Simulation summary

a (10-11)-oriented BaGe3 surface (P63/mmc) (thickness t = 11.5 Å) was studied in PBEsol+D3(BJ) (remark: doubtful: it includes the strain energy of another functional's geometry), where its surface energy equals 0.79 J/m^2.
Within PET-MAD-S 1.6 (machine-learned potential), K4AgAuSb2 (C2/m) is found to have a Debye temperature from elastic constants of 127.4 K.
Within r2SCAN+D3(BJ), TaWS4 (Pm) is found to have a length of lattice vector a of 5.649 Å, a unit cell dimension b of 3.251 Å, a c of 6.349 Å, a mass density of 7.356 g/cm³, a mean nearest-neighbour (NN) spacing of 2.420 Å and a lattice angle β of the conventional cell of 107.4 °.
Within DFT (PBEsol), a neutral vacancy on the silicon sublattice in CeCo2Si2 (I4/mmm) (cell size N_atoms = 25) is found to have a mean outward relaxation of the nearest neighbours around the defect of 0.029 Å and a maximum change in position of a host atom of 0.093 Å.
La3Y3Ta2O14 (Pm) was studied in DFT (r2SCAN), where its formation energy per atom equals -3.75 eV atom⁻¹.
Neutral antisite cobalt on the tin sublattice in Ru2CoSn (Fm-3m) (32-atom simulation cell, with respect to the elemental phases) was studied in DFT (PBEsol), where its energy of formation equals 1.22 eV.
Within hybrid DFT (HSE06), indium-site germanium in Sc2InN3 (P-3m1) (biaxial ε_∥ = +3% in (0001) ({111} in cubic indices), 1/4 substitution) is found to have a computed largest gap near E_F of 1.591 eV and a computed energy gap between occupied and unoccupied states of 0.000 eV.
Within PET-OMat-S+D3(BJ) (machine-learned potential), a sheet of SnSSe (P21/m) (1 layer thick) is found to have a cleavage energy of 0.33 J/m^2.
a (0001)-oriented SnGe surface (R-3m) (slab thickness 7.1 Å, H-passivated) was studied in DFT (PBE), where its ionization potential equals 4.51 eV.
The (010) surface of WMo (Cmmm) (9.0 Å film) was studied in PW91 (remark: doubtful: it includes the strain energy of another functional's geometry), where its surface energy equals 2.95 J/m^2.
Within DFT (PBEsol), a neutral Pb-on-Zr antisite in a sheet of PbZrS2F2 (24-atom cell) (remark: doubtful) is found to have a vacuum work function of 7.00 eV.
Within DFT (LDA), the (001) surface of Co2GeSi (P21) (13.4 Å film) is found to have a surface energy of 2.37 J/m^2.
Within PET-OMat-S (machine-learned potential), Ta (Im-3m) is found to have a mean atomic volume of 18.2 Å^3/atom. As measured, it has a volume of 18.06 Å³/atom (diffraction).
Within DFT (PBEsol), aluminum-site mercury in AlAsN2O (Cc) (1 out of 6) is found to have a length of lattice vector a of 9.515 Å, a unit cell dimension b of 5.831 Å, a c of 5.081 Å, a mean dopant–neighbour distance over the 4 closest atoms of 2.187 Å and a per-atom volume change ΔV/V_0 of 2.424 %.
Within DFT (LDA), a sheet of ZrTiSe3Te (Pm) (2-layer slab) (remark: doubtful: differences from other cells or methods may come from unequal k-meshes, smearings or other settings) is found to have a density of states within about 0.2 eV of the Fermi energy of 0.258 states/eV per atom.
Within PBEsol+D3(BJ), Ga2AlInO6 (Cm) is found to have a conduction-band effective mass of 0.25 m0.
Within DFT (PBE), ZnCd4SSe2Te2 (Cm) (remark: doubtful) is found to have a hole effective mass m_h* harmonically averaged over directions of 0.514 m0.
a (11-20)-oriented WC-type NbN surface (thickness t = 5.8 Å) was studied in rev-vdW-DF2, where its vacuum work function equals 4.23 eV. As measured, NbN (phase not stated) has a work function of 3.92 eV.
K2BrCl (P4/mmm) was studied in DFT (PBEsol), where its length of lattice vector a equals 5.414 Å and its c equals 3.835 Å.
Co3Ni2Si10 (Immm) was studied in r2SCAN+rVV10 (remark: doubtful: it includes the strain energy of another functional's geometry), where its formation energy per atom equals -0.44 eV atom⁻¹.
Within SevenNet-0 (machine-learned potential), a neutral vacancy on the silicon sublattice (next to 9 Si, 3 Ti and 2 Zr) in ZrTiSi4 (F222) (36-atom simulation cell, with respect to the elemental phases) is found to have an energy of formation of 1.28 eV.
Sn3Si (Fmm2) was studied in hybrid DFT (HSE06) (remark: doubtful: it includes the strain energy of another functional's geometry), where its mixing enthalpy (reference states: Si and Sn, both in space group I4/mmm) equals 92.98 meV per atom.
Within DFT (PBEsol), beta-CuAlO2 is found to have a computed direct gap E_g,dir of 0.600 eV.
Within WC, the (0001) surface of Ge (P63/mmc) (7.4 Å film) is found to have a density of states within about 0.2 eV of the Fermi energy of 0.444 states/eV per atom.